First-principles data

- In₄Se₃ (space group Pnnm), temperature: 300: r2SCAN+rVV10 lattice thermal conductivity in its best direction at 300 K by the Boltzmann equation in r2SCAN 1.23 W/(m K), mean lattice thermal conductivity with one isotope of each element at 300 K by the Boltzmann equation in r2SCAN 0.85 W/(m K), share of the heat-carrying phonons' scattering that is by four-phonon collisions at 300 K by the Boltzmann equation in r2SCAN 15.0 %, free path beyond which half of the heat is carried at 300 K by the Boltzmann equation in r2SCAN 30.3 nm, lattice thermal conductivity along a at 300 K by the Boltzmann equation in r2SCAN 0.55 W/(m K), lattice thermal conductivity along b at 300 K by the Boltzmann equation in r2SCAN 0.75 W/(m K); vs lab value: thermal conductivity = 1 W/(m K) (polycrystal, 298 K, spark plasma sintered, micron-sized grains)
- Cd₅OS₄ (space group I4̄m2): strained cells' stresses (r2SCAN) longitudinal modulus, as AMSET was given it 89 GPa
- AcIn₃ (space group P6₃/mmc), spin-orbit: if heavy: the Boltzmann equation for a metal (r2SCAN, scaled by Ziman's formula, with PBEsol's spin-orbit correction) phonon-limited resistivity at 77 K by Ziman's formula in r2SCAN, with any correction for spin-orbit coupling 6.32 μΩ cm
- ZrNb₃In₂C₂ (space group P3m1): r2SCAN with the coupling to phonons Sommerfeld coefficient γ in r2SCAN, with any correction for spin-orbit coupling 8.18 mJ/(mol K²)
- CdGe₇Te₈ (space group R3m): r2SCAN+rVV10 net moment 0.0 μB/atom
- Pt₂HfO₆ (space group P4₂/mnm), temperature: 300: DFT-r2SCAN lattice thermal conductivity along c at 300 K by the Boltzmann equation in r2SCAN 20.59 W/(m K)
- YFe₃IrAs₁₂ (space group R3̄): DFT-r2SCAN shear modulus 99 GPa, Young's modulus 238 GPa
- ScTi₂B₂N₂ (space group R3̄m): DFT-r2SCAN bulk modulus 255 GPa
- V₂BeSi₃ (space group C222₁), (100) surface: DFT-r2SCAN surface energy 2.3 J/m2
- ordered In₀.₂₅Al₀.₇₅Bi (space group I4̄2m): r2SCAN, with independent particles film's extinction coefficient k at 365 nm 2.80, film's refractive index n at 365 nm 4.04
- orthorhombic ZnSnN2 (space group Pna21), gap: G0W0, wavelength: 193, period: 100, width: 30, height: 150: Meep, on r2SCAN with the gap of G0W0@r2SCAN wire-grid extinction ratio at 193 nm 35.5 dB, wire-grid transmittance at 193 nm 27 %
- CaMgSi (space group Pnma): DFT-r2SCAN energy of formation -0.5 eV/atom
- Ta₂Ni₃Si (space group P6₃/mmc): DFT-r2SCAN ratio of the second-greatest to the greatest of the three principal plasma energies 0.64, share of sunlight that a flat surface absorbs 41 %, transmittance of daylight through a film 10 nm thick 22 %, plasmonic quality −ε1/ε2 at 633 nm 0.02, reflectance at 633 nm 55 %, contrast of the reflectance between polarisations at 633 nm 12 points
- Sr₄Ga₈Ge₁₅ (space group I4̄2m): r2SCAN+rVV10 bulk modulus 67 GPa; vs lab value: Sr4Ga8Ge15 (clathrate, Pm-3n): bulk modulus = 64 GPa (298 K, RM)
- LiMgAlF6 (space group P312): DFT-r2SCAN bulk modulus 95 GPa
- Y₄Bi₃O₆F₉ (space group Pc), temperature: 300: DFT-HSE06 share of the heat-carrying phonons' scattering that is by four-phonon collisions at 300 K by the Boltzmann equation in HSE06 10.9 %, free path beyond which half of the heat is carried at 300 K by the Boltzmann equation in HSE06 8.5 nm
- Ta3SeS8 (space group P21/m): vdW-DF-cx volume 18 Å³/atom
- Nb₂CS₂ (space group P3m1): HSE06+D3 density 5.89 g/cm³, energy above competing phases 30 meV/atom
- Na2GeSi3P6 (space group C2), temperature: 300: DFT-r2SCAN lattice thermal conductivity along c at 300 K by the Boltzmann equation in r2SCAN 0.50 W/(m K)
- chalcopyrite BeSnAs₂: DFT-r2SCAN bulk modulus 68 GPa
- Sr₃PbO₄ (space group R3m), carriers: holes: DFT-HSE06 hole mass in HSE06 without spin-orbit coupling, in the lightest direction 0.32 mₑ, hole mass in HSE06 without spin-orbit coupling, in the heaviest direction 0.37 mₑ, assured density-of-states mass of the holes in HSE06 without spin-orbit coupling 0.34 mₑ, complexity factor of the holes in HSE06 without spin-orbit coupling 0.90, assured complexity factor of the holes in HSE06 without spin-orbit coupling 0.90, least vertical distance from the holes' band to the next, near its edge, in HSE06 without spin-orbit coupling 2.81 eV
- Ta₂NiBe₃ (space group R3̄m), (011̄2) surface: DFT-r2SCAN work function 4.1 eV
- Na₄CrSbO₆ (space group C2), (101̄) surface: r2SCAN+U surface energy 0.9 J/m2
- Pd₂Pt (space group P3̄m1): optB86b-vdW net moment 0.0 μB/atom
- AuVO₃ (space group Imma), (100) surface: DFT-r2SCAN surface energy 0.1 J/m2
- spinel Zr₃N₄, (100) surface: DFT-r2SCAN (remark: may be polar) surface energy 2.1 J/m2
- K₃SrSi₈ (space group P3̄m1): DFT-r2SCAN density 2.39 g/cm³, cohesive energy 3.56 eV/atom, states at Fermi level 0.321 per eV per atom
- Zn₂PtO₄ (space group P4₁22): DFT-r2SCAN density 8.31 g/cm³, energy above competing phases -30 meV/atom, cohesive energy 4.09 eV/atom
- LaAl3O6 (space group C2/m): DFT-HSE06 calculated band gap 6.0 eV
- FePd₃ (space group R3̄m): DFT-r2SCAN energy of formation -0.2 eV/atom; vs lab value: FePd3 (Pm-3m): formation enthalpy = -63.99 kJ/mol (high-temperature direct synthesis calorimetry)
- CaFe2O4-type BaLa₂O₄: PBE0 energy of formation -3.3 eV/atom
- CsTaS₃ (space group P6₃/mmc): r2SCAN+rVV10 bulk modulus 26 GPa